Simulation summary

barium lanthanum chromium oxide BaLaCrO<sub>4</sub> (space group I4mm, tetragonal); r2SCAN+U; volume: 14.1 Å^3/atom
calcium manganese silicide CaMnSi (space group P4/nmm, tetragonal); DFT-r2SCAN; largest site-resolved magnetic moment: 3.75 Bohr magnetons; saturation magnetization: 0.00 T; energy change from FM to the most stable non-FM ordering: -297.1 meV per magnetic atom [observed: ordered moment 3.3 μB (for Mn, roughly, by neutron diffraction)]
I (space group Immm); r2SCAN+D3; formation energy from the elements: 0.09 eV atom⁻¹
Cs2CuSb (space group Cmcm); a learned potential; energy of the lowest competing structure found in a search relative to this crystal (both relaxed with a machine-learning potential, not DFT): 14 meV/atom
barium difluoride (space group P6<sub>3</sub>mc, hexagonal); DFT-PBE; mass density: 4.82 g/cm³; energy relative to competing phases: 92 meV/atom; E<sub>coh</sub> per atom: 5.20 eV atom⁻¹ [observed: BaF2 (Fm-3m): cohesive energy 366.7 kcal/mol, or 5.301 eV per atom; BaF2 (phase not stated): density 4.912 g/cm³ (195 K)]
tantalum vanadium silicide TaVSi (space group P-62m, hexagonal); DFT-r2SCAN; largest site-resolved magnetic moment: 1.16 Bohr magnetons; saturation magnetization: 0.33 T; abs(P(E<sub>F</sub>)): 23 %; energy change from FM to the most stable non-FM ordering: 100 meV per magnetic atom
silver(I) iodide (space group P-3m1, trigonal); r2SCAN+D4; magnetization M: 0.00 μ_B/atom
LiIr (space group P-6m2), (0001) surface; DFT-PBE; surface energy γ: 1.34 J/m2
Lu<sub>2</sub>CI<sub>2</sub> (space group R-3m, rhombohedral); r2SCAN+rVV10; formation energy from the elements: -1.17 eV atom⁻¹
Ga<sub>5</sub>As<sub>3</sub>Te<sub>3</sub> (space group Pmm2, orthorhombic); DFT-HSE06; calculated band gap E<sub>g</sub>: 0.40 eV
Cs2IrOCl5 (space group Cmcm); r2SCAN+rVV10; formation energy from the elements: -1.48 eV atom⁻¹
sodium iridium oxide Na<sub>2</sub>IrO<sub>4</sub> (space group P2/c, monoclinic); DFT-r2SCAN; magnetization M: 0.00 μ_B/atom